| Formula | Symmetry | Case | Theory | Remark | Result | experimental value |
|---|---|---|---|---|---|---|
| Ag3Ca2 | Immm | - | DFT (PBEsol) | - | density of states within about 0.2 eV of the Fermi level 0.479 states/eV per atom; Drude plasma energy (mean over directions) 5.106 eV; resistivity times mean free path, ρλ (mean over directions) 13.86 10⁻¹⁶ Ω m² | - |
| AsCa2O7V | Cm | +1% uniaxial strain parallel to [100] | r2SCAN meta-GGA | - | lattice constant a 7.231 Å; lattice constant b 9.256 Å; lattice constant c 4.905 Å; density 3.288 g/cm³; mean distance to the nearest neighbour 1.803 Å; shortest distance from V to its first shell of neighbours 1.687 Å | - |
| Ag5Pt3 | R-3m | - | HSE06 hybrid DFT | - | computed band gap 0.00 eV | - |
| C | Fd-3m | - | DFT-LDA | - | volume 5.6 Å³ per atom | volume 5.67 Å³/atom (293 K, diffraction) |
| GeIn2Ni3 | P6/mmm | - | r2SCAN meta-GGA | without LO-TO splitting | highest zone-center phonon 303 cm⁻¹ | - |
| Cu3O | P-31m | at 6 GPa | HISS | doubtful | computed smallest direct gap 1.321 eV | - |
| Pd2Si (dipalladium silicide) | I4/mmm | - | DFT-LDA | - | volume 13.5 Å³ per atom | Pd2Si (P-62m): volume 13.94 Å³/atom (diffraction) |
| HfMoSi | Fmmm | - | vdW-DF3-opt2 | - | volume 16.1 Å³ per atom | - |
| ordered MgS0.25Te0.75 | Pmn2_1 | - | PBEsol+D3(BJ) | - | electron effective mass 0.19 electron masses | - |
| ordered GeS0.5Te0.5 | R3m | at 4 GPa | GLLB-SC | - | computed band gap 0.58 eV | - |
| Cu2MgS2SeSiTe | P1 | - | r2SCAN meta-GGA | - | volume 21.5 Å³ per atom | - |
| ordered In0.5Ga1.5Se2Te | Cm | - | DFT (PBEsol) | - | hole mass (harmonic mean over directions) 0.666 m_e | - |
| RuPSe | P21/c | at 3 GPa | r2SCAN meta-GGA | - | volume 16.1 Å³ per atom | - |
| AgGa2AsTe2 | I-4m2 | - | PBE0+SOC | - | computed smallest direct gap 1.085 eV | - |
| Mg6TiO8 | Fm-3m | - | MS1 | - | computed band gap 4.23 eV | - |
| Ga4PtRu2 | I4/mmm | - | rev-vdW-DF2 | - | density of states within about 0.2 eV of the Fermi level 0.455 states/eV per atom | - |
| B2NP | I-42d | - | WC | - | volume 8.5 Å³ per atom | - |
| S2SeSn7Te4 | R3m | - | DFT-LDA | - | computed band gap 0.00 eV | - |
| Ge2PbSi2Sn3 | C2 | - | HSE06 hybrid DFT | doubtful: it includes the strain energy of another functional's geometry | formation energy 0.15 eV per atom | - |
| Sn3Ge4C | P3m1 | at 1.5 GPa | r2SCAN meta-GGA | - | density of states within about 0.2 eV of the Fermi level 0.125 states/eV per atom | - |
| CsSe3Si | P-1 | - | PET-MAD-S 1.6+D3(BJ) (machine-learned potential) | - | volume 31.9 Å³ per atom | - |
| CsRbLi2S2 | P4mm | - | SG4 | without LO-TO splitting | highest zone-center phonon 388 cm⁻¹ | - |
| NiSc2S4 | C2/m | - | BEEF-vdW | not the ground state | magnetic moment 0.00 μB per atom | - |
| Bi3BrO4 | P4/mmm | - | BEEF-vdW | - | elastic constant C13 26.47 GPa; elastic constant C33 69.34 GPa; elastic constant C44 17.40 GPa; Poisson's ratio (Hill average) 0.286; longitudinal speed of sound in a polycrystal 3.424 km/s; transverse speed of sound in a polycrystal 1.875 km/s | - |
| Ruddlesden-Popper Cd2Cl7Rb3 | - | - | HISS+SOC | - | computed smallest direct gap 5.194 eV; shear modulus (Hill average) 10.80 GPa; Young's modulus (Hill average) 28.37 GPa; elastic constant C11 48.48 GPa; elastic constant C12 12.69 GPa; elastic constant C13 15.67 GPa | - |
| CsRbIn2O4 | I-4 | - | DFT (PBEsol) | - | bulk modulus 47 GPa | - |
| Ca2HfSb4V | P2/m | - | HSE06 hybrid DFT | - | magnetic moment 0.23 μB per atom | - |
| FeLaMnSi2 | F222 | - | PET-OMat-S (machine-learned potential) | - | volume 16.8 Å³ per atom | - |
| VNi3Se4 | P-43m | - | optB88-vdW | - | density of states within about 0.2 eV of the Fermi level 1.300 states/eV per atom | - |
| GeScTe | P4/nmm | - | DFT (PBEsol) | - | lowest optical phonon at the zone centre (negative if imaginary) 77.74 cm⁻¹; resistivity from phonons at 300 K (in the basal plane) 20.74 μΩ cm; resistivity from phonons at 300 K (along c) 51.56 μΩ cm; electron-phonon coupling constant λ 0.617; electrons' mean free path at 300 K 5.282 nm | - |
| F4O2OsRb2 | C2/m | - | r2SCAN meta-GGA | - | static dielectric constant 7.3 | - |
| AlHf2N MAX phase | - | - | RPA@PBEsol | doubtful: it includes the strain energy of another functional's geometry | formation energy -1.05 eV per atom | - |